Calculated properties

Ga2AlP2As (I-4m2), -1.5% biaxial strain in the (001) plane by PBEsol on HSE06 bands+SOC => electron mobility averaged over all directions at room temperature 370.2 cm²/Vs, electron mobility μn (avg. in strained plane, T = 300 K) 318.3 cm²/Vs, mobility of electrons along the normal to the strained plane at room temperature 474.0 cm²/Vs, hole mobility at room temperature averaged over x, y and z 414.6 cm²/Vs, ⟨μh⟩ in the strained plane (300 K) 458.7 cm²/Vs, 300 K hole mobility in the direction normal to the strained plane 326.5 cm²/Vs
zinc-blende cadmium(II) sulfide, -2% uniaxial strain along [110] by PBEsol on HSE06 bands+SOC => electron mobility averaged over all directions at room temperature 421.4 cm²/Vs, electron mobility μe in the loading direction at room temperature 410.2 cm²/Vs, electron mobility μe at room temperature averaged over directions normal to the stress axis 426.9 cm²/Vs, hole mobility at room temperature averaged over x, y and z 44.62 cm²/Vs, longitudinal hole mobility μh (along the stress, T = 300 K) 82.64 cm²/Vs, mean transverse hole mobility μh (⊥ loading axis, T = 300 K) 25.61 cm²/Vs [expt.: unstrained CdS (hexagonal, P63mc): hole mobility = 50 cm²/(V s) (300 K, highest reported); unstrained CdS (sphalerite, F-43m): electron mobility = 20 cm²/(V s)]
GaAlB2N4 (Cm, no. 8), -2.4% biaxial strain in the (100) plane by PBEsol on HSE06 bands+SOC => electron mobility averaged over all directions at room temperature 68.31 cm²/Vs, electron mobility μn (avg. in strained plane, T = 300 K) 84.14 cm²/Vs, mobility of electrons along the normal to the strained plane at room temperature 36.64 cm²/Vs, hole mobility at room temperature averaged over x, y and z 71.81 cm²/Vs, ⟨μh⟩ in the strained plane (300 K) 96.35 cm²/Vs, 300 K hole mobility in the direction normal to the strained plane 22.73 cm²/Vs
HfAuAl (F-43m, no. 216) by PBEsol on HSE06 bands+SOC => electron mobility averaged over all directions at room temperature 365.6 cm²/Vs, hole mobility at room temperature averaged over x, y and z 40.43 cm²/Vs
NaScSe2 (P-3m1, no. 164) by PBEsol on HSE06 bands+SOC => electron mobility averaged over all directions at room temperature 14.45 cm²/Vs, μe,ab (300 K) 19.82 cm²/Vs, electron mobility along the c axis at room temperature 3.705 cm²/Vs, hole mobility at room temperature averaged over x, y and z 53.63 cm²/Vs, basal-plane hole mobility at room temperature 75.98 cm²/Vs, hole mobility μh along [001] at room temperature 8.935 cm²/Vs
ordered In0.5Ga0.5N (I-42d, no. 122), +1% biaxial strain in the (001) plane by PBEsol on HSE06 bands+SOC => electron mobility averaged over all directions at room temperature 2338 cm²/Vs, electron mobility μn (avg. in strained plane, T = 300 K) 2380 cm²/Vs, mobility of electrons along the normal to the strained plane at room temperature 2255 cm²/Vs, hole mobility at room temperature averaged over x, y and z 110.2 cm²/Vs, ⟨μh⟩ in the strained plane (300 K) 85.05 cm²/Vs, 300 K hole mobility in the direction normal to the strained plane 160.6 cm²/Vs
CsScSe2 (R-3m) by PBEsol on HSE06 bands+SOC => electron mobility averaged over all directions at room temperature 37.00 cm²/Vs, μe,ab (300 K) 40.04 cm²/Vs, electron mobility along the c axis at room temperature 30.92 cm²/Vs, hole mobility at room temperature averaged over x, y and z 33.41 cm²/Vs, basal-plane hole mobility at room temperature 46.52 cm²/Vs, hole mobility μh along [001] at room temperature 7.194 cm²/Vs
MgZrIrIn (F-43m, no. 216), +1.5% biaxial strain in the (001) plane by PBEsol on HSE06 bands+SOC => electron mobility averaged over all directions at room temperature 40.38 cm²/Vs, electron mobility μn (avg. in strained plane, T = 300 K) 38.49 cm²/Vs, mobility of electrons along the normal to the strained plane at room temperature 44.17 cm²/Vs, hole mobility at room temperature averaged over x, y and z 90.15 cm²/Vs, ⟨μh⟩ in the strained plane (300 K) 89.41 cm²/Vs, 300 K hole mobility in the direction normal to the strained plane 91.62 cm²/Vs
MgCdZnS3 (P3m1), -2.4% biaxial strain in the (0001) plane by PBEsol on HSE06 bands+SOC => electron mobility averaged over all directions at room temperature 317.6 cm²/Vs, electron mobility μn (avg. in strained plane, T = 300 K) 303.7 cm²/Vs, mobility of electrons along the normal to the strained plane at room temperature 345.5 cm²/Vs, hole mobility at room temperature averaged over x, y and z 16.34 cm²/Vs, ⟨μh⟩ in the strained plane (300 K) 23.97 cm²/Vs, 300 K hole mobility in the direction normal to the strained plane 1.091 cm²/Vs
ScIn2GaN4 (C2/m) by PBEsol on HSE06 bands+SOC => electron mobility averaged over all directions at room temperature 941.4 cm²/Vs, hole mobility at room temperature averaged over x, y and z 51.42 cm²/Vs
SrZn2N2 (P-3m1, no. 164) by PBEsol on HSE06 bands+SOC => electron mobility averaged over all directions at room temperature 835.8 cm²/Vs, μe,ab (300 K) 877.3 cm²/Vs, electron mobility along the c axis at room temperature 752.8 cm²/Vs, hole mobility at room temperature averaged over x, y and z 66.33 cm²/Vs, basal-plane hole mobility at room temperature 81.19 cm²/Vs, hole mobility μh along [001] at room temperature 36.61 cm²/Vs
Sc2InYN4 (Cm, no. 8) by PBEsol on HSE06 bands+SOC => electron mobility averaged over all directions at room temperature 252.5 cm²/Vs, hole mobility at room temperature averaged over x, y and z 75.09 cm²/Vs
YSc2AlN4 (Cmmm) by PBEsol on HSE06 bands+SOC (remark: doubtful) => electron mobility averaged over all directions at room temperature 675.2 cm²/Vs, electron mobility μn (avg. in strained plane, T = 300 K) 627.9 cm²/Vs, mobility of electrons along the normal to the strained plane at room temperature 769.7 cm²/Vs, hole mobility at room temperature averaged over x, y and z 357.9 cm²/Vs, ⟨μh⟩ in the strained plane (300 K) 428.3 cm²/Vs, 300 K hole mobility in the direction normal to the strained plane 217.2 cm²/Vs
GaBP2 (R3m, no. 160), +1% biaxial strain in the (10-10) plane by PBEsol on HSE06 bands+SOC => electron mobility averaged over all directions at room temperature 584.9 cm²/Vs, electron mobility μn (avg. in strained plane, T = 300 K) 657.0 cm²/Vs, mobility of electrons along the normal to the strained plane at room temperature 440.8 cm²/Vs, hole mobility at room temperature averaged over x, y and z 638.4 cm²/Vs, ⟨μh⟩ in the strained plane (300 K) 366.2 cm²/Vs
KGeAs (P3m1) by PBEsol on HSE06 bands+SOC => electron mobility averaged over all directions at room temperature 1673 cm²/Vs, μe,ab (300 K) 1927 cm²/Vs, electron mobility along the c axis at room temperature 1164 cm²/Vs, hole mobility at room temperature averaged over x, y and z 134.2 cm²/Vs, basal-plane hole mobility at room temperature 58.01 cm²/Vs, hole mobility μh along [001] at room temperature 286.6 cm²/Vs
Ca2SeH2 (I4/mmm) by PBEsol on HSE06 bands+SOC => electron mobility averaged over all directions at room temperature 62.72 cm²/Vs, μe,ab (300 K) 59.10 cm²/Vs, electron mobility along the c axis at room temperature 69.96 cm²/Vs
CaMgSe2 (P4/mmm, no. 123) by PBEsol on HSE06 bands+SOC => electron mobility averaged over all directions at room temperature 87.23 cm²/Vs, μe,ab (300 K) 81.83 cm²/Vs, electron mobility along the c axis at room temperature 98.03 cm²/Vs
AlBN2 (P-4m2, no. 115), -1.5% uniaxial strain along [100] by PBEsol on HSE06 bands+SOC => electron mobility averaged over all directions at room temperature 456.0 cm²/Vs, electron mobility μe in the loading direction at room temperature 443.9 cm²/Vs, electron mobility μe at room temperature averaged over directions normal to the stress axis 462.1 cm²/Vs, hole mobility at room temperature averaged over x, y and z 41.11 cm²/Vs, longitudinal hole mobility μh (along the stress, T = 300 K) 99.36 cm²/Vs, mean transverse hole mobility μh (⊥ loading axis, T = 300 K) 11.98 cm²/Vs
ordered Si0.5Ge0.5 (Imm2, no. 44), at 2 GPa by PBEsol on HSE06 bands+SOC (remark: doubtful) => electron mobility averaged over all directions at room temperature 4663 cm²/Vs, hole mobility at room temperature averaged over x, y and z 1798 cm²/Vs
TiSi3C4 (P3m1, no. 156), +0.8% uniaxial strain along [1-100] by PBEsol on HSE06 bands+SOC (remark: doubtful) => electron mobility averaged over all directions at room temperature 132.1 cm²/Vs, electron mobility μe in the loading direction at room temperature 196.5 cm²/Vs, electron mobility μe at room temperature averaged over directions normal to the stress axis 99.90 cm²/Vs
TiSiC2 (P-4m2), -1% uniaxial strain along [001] by PBEsol on HSE06 bands+SOC => electron mobility averaged over all directions at room temperature 214.4 cm²/Vs, electron mobility μe in the loading direction at room temperature 114.8 cm²/Vs, electron mobility μe at room temperature averaged over directions normal to the stress axis 264.2 cm²/Vs, hole mobility at room temperature averaged over x, y and z 250.9 cm²/Vs, longitudinal hole mobility μh (along the stress, T = 300 K) 337.9 cm²/Vs, mean transverse hole mobility μh (⊥ loading axis, T = 300 K) 207.3 cm²/Vs
rhombohedral boron nitride by PBEsol on HSE06 bands+SOC => electron mobility averaged over all directions at room temperature 258.4 cm²/Vs, μe,ab (300 K) 305.2 cm²/Vs, electron mobility along the c axis at room temperature 164.7 cm²/Vs, electron mobility μn (avg. in strained plane, T = 300 K) 305.2 cm²/Vs, mobility of electrons along the normal to the strained plane at room temperature 164.7 cm²/Vs, hole mobility at room temperature averaged over x, y and z 147.5 cm²/Vs [expt.: BN (cubic, F-43m): electron mobility = 200 cm²/(V s) (300 K), hole mobility = 500 cm²/(V s) (5e+18 carriers per cm³, Hall mobility, p-type); BN (zincblende, F-43m): electron mobility = 200 cm²/(V s) (n-type, highest achieved, donor density 6e16 cm-3)]
P (Amm2), +2% biaxial strain in the (001) plane by PBEsol on HSE06 bands+SOC => electron mobility averaged over all directions at room temperature 128.7 cm²/Vs, electron mobility μn (avg. in strained plane, T = 300 K) 138.2 cm²/Vs, mobility of electrons along the normal to the strained plane at room temperature 109.6 cm²/Vs, hole mobility at room temperature averaged over x, y and z 48.72 cm²/Vs, ⟨μh⟩ in the strained plane (300 K) 56.54 cm²/Vs, 300 K hole mobility in the direction normal to the strained plane 33.08 cm²/Vs [expt.: unstrained P (Cmce): electron mobility = 220 cm²/(V s) (polycrystal, 295 K, Hall mobility, Hall effect); unstrained P (black, Cmce): hole mobility = 400 cm²/(V s) (polycrystal, 300 K, Hall mobility)]
2H-tungsten diselenide by PBEsol on HSE06 bands+SOC (remark: doubtful) => electron mobility averaged over all directions at room temperature 204.6 cm²/Vs, μe,ab (300 K) 202.1 cm²/Vs, electron mobility μn (avg. in strained plane, T = 300 K) 202.1 cm²/Vs [expt.: electron mobility = 100 cm²/(V s), electron mobility = 100 cm²/(V s) (layered dichalcogenide, in the basal plane, approximate)]
MgTe (magnesium telluride) (R-3m, no. 166) by PBEsol on HSE06 bands+SOC => electron mobility averaged over all directions at room temperature 104.4 cm²/Vs, μe,ab (300 K) 122.0 cm²/Vs, electron mobility along the c axis at room temperature 69.30 cm²/Vs, hole mobility at room temperature averaged over x, y and z 70.85 cm²/Vs, basal-plane hole mobility at room temperature 38.44 cm²/Vs, hole mobility μh along [001] at room temperature 135.7 cm²/Vs
ordered In0.5Al0.5N (P3m1, no. 156) by PBEsol on HSE06 bands+SOC => electron mobility averaged over all directions at room temperature 970.8 cm²/Vs, μe,ab (300 K) 946.3 cm²/Vs, electron mobility along the c axis at room temperature 1020 cm²/Vs, electron mobility μn (avg. in strained plane, T = 300 K) 983.0 cm²/Vs, mobility of electrons along the normal to the strained plane at room temperature 946.3 cm²/Vs, hole mobility at room temperature averaged over x, y and z 37.08 cm²/Vs
rhombohedral aluminium carbide by PBEsol on HSE06 bands+SOC => electron mobility averaged over all directions at room temperature 267.6 cm²/Vs, μe,ab (300 K) 335.0 cm²/Vs, electron mobility along the c axis at room temperature 132.9 cm²/Vs, electron mobility μn (avg. in strained plane, T = 300 K) 233.9 cm²/Vs, mobility of electrons along the normal to the strained plane at room temperature 335.0 cm²/Vs, hole mobility at room temperature averaged over x, y and z 23.82 cm²/Vs
Ga2BAs3 (I-4m2, no. 119), +3% biaxial strain in the (001) plane by PBEsol on HSE06 bands+SOC => electron mobility averaged over all directions at room temperature 909.9 cm²/Vs, electron mobility μn (avg. in strained plane, T = 300 K) 1028 cm²/Vs, mobility of electrons along the normal to the strained plane at room temperature 673.3 cm²/Vs, hole mobility at room temperature averaged over x, y and z 456.9 cm²/Vs, ⟨μh⟩ in the strained plane (300 K) 446.1 cm²/Vs, 300 K hole mobility in the direction normal to the strained plane 478.6 cm²/Vs
ordered AlP0.5As0.5 (R3m, no. 160) by PBEsol on HSE06 bands+SOC => electron mobility averaged over all directions at room temperature 488.1 cm²/Vs, μe,ab (300 K) 491.5 cm²/Vs, electron mobility along the c axis at room temperature 481.2 cm²/Vs, electron mobility μn (avg. in strained plane, T = 300 K) 491.5 cm²/Vs, mobility of electrons along the normal to the strained plane at room temperature 481.2 cm²/Vs
InGaAlAs3 (P3m1, no. 156) by PBEsol on HSE06 bands+SOC => electron mobility averaged over all directions at room temperature 5192 cm²/Vs, μe,ab (300 K) 5571 cm²/Vs, electron mobility along the c axis at room temperature 4433 cm²/Vs, electron mobility μe in the loading direction at room temperature 4433 cm²/Vs, electron mobility μe at room temperature averaged over directions normal to the stress axis 5571 cm²/Vs, hole mobility at room temperature averaged over x, y and z 361.4 cm²/Vs
LiBiS2 (R-3m, no. 166), +0.75% biaxial strain in the (0001) plane by PBEsol on HSE06 bands+SOC => electron mobility averaged over all directions at room temperature 63.89 cm²/Vs, electron mobility μn (avg. in strained plane, T = 300 K) 85.93 cm²/Vs, mobility of electrons along the normal to the strained plane at room temperature 19.82 cm²/Vs
MgCdZn2O4 (I-4m2, no. 119) by PBEsol on HSE06 bands+SOC => electron mobility averaged over all directions at room temperature 199.6 cm²/Vs, μe,ab (300 K) 199.6 cm²/Vs, electron mobility along the c axis at room temperature 199.7 cm²/Vs, electron mobility μn (avg. in strained plane, T = 300 K) 199.6 cm²/Vs, mobility of electrons along the normal to the strained plane at room temperature 199.7 cm²/Vs